Calculated properties

[HSE06 hybrid DFT] yavapaiite-type BaGe(PO4)2 in C2/m: calculated smallest valence-to-conduction band separation at the same k-point = 6.65 eV, calculated density = 4.20 g/cc, formation energy with respect to competing phases = -33 meV per atom
[PBE+U] LiFeP2O7 in C2: calculated density = 3.26 g/cc
[r2SCAN meta-GGA] Li2ZnB2O5 in Cm: volume = 9.4 Å³ per atom
[r2SCAN meta-GGA] ZrCuB in Cmcm: volume = 12.8 Å³ per atom
[the Hubbard-I limit (on PBEsol, with multiplets scaled to measurement)] Cs2EuAlO4 in I-4: Ln valence from DFT+Hubbard-I = 3, charge transfer energy ΔCT from the occupied bands to the 4f shell = 3.2 eV
[r2SCAN meta-GGA] Sr2AlUO6 in P2_1/c (remark: the magnetic order is undecided): magnetic moment per atom = 0.00 Bohr magnetons per atom
[r²SCAN+rVV10] Ba2CuHgO4 in P4/mmm: ΔEf = -1.88 eV/atom
[r2SCAN meta-GGA] Rh2ZrIn in Fm-3m: calculated density = 10.10 g/cc, formation energy with respect to competing phases = -109 meV per atom, cohesive energy (E_coh) = 5.57 eV/atom, DOS at EF = 0.72 per eV per atom
[r2SCAN meta-GGA] Cr3ReN in P4/mmm: maximum on-site magnetic moment = 2.38 μ_B, magnetization = 0.32 T, unsigned degree of spin polarisation at EF = 11 %
[r2SCAN meta-GGA] Ba4CoRe2O12 in R-3m: calculated density = 7.46 g/cc, formation energy with respect to competing phases = -51 meV per atom, cohesive energy (E_coh) = 5.74 eV/atom
[r²SCAN+rVV10] Tl2Pt3SeS3 in P-1: magnetic moment per atom = 0.00 Bohr magnetons per atom
[r²SCAN+rVV10] KInTe2 in I-4m2: calculated density = 4.74 g/cc, cohesive energy (E_coh) = 2.96 eV/atom